Calculated properties

Q: What does DD-RSH-CAM with spin-orbit coupling give for tetragonal Cu$_2$GaAlTe$_4$ [I$\bar{4}$]?
A: The theoretical electronic band gap is 1.66 eV.
When Cu2GaAlTe4 (alloy, I-42d) is measured, the band gap is 1.42 eV (nanostructure).

Q: What does r²SCAN give for tetragonal Ca$_3$YPt$_4$ [I4/mmm]?
A: The enthalpy of formation is -1.04 eV/atom.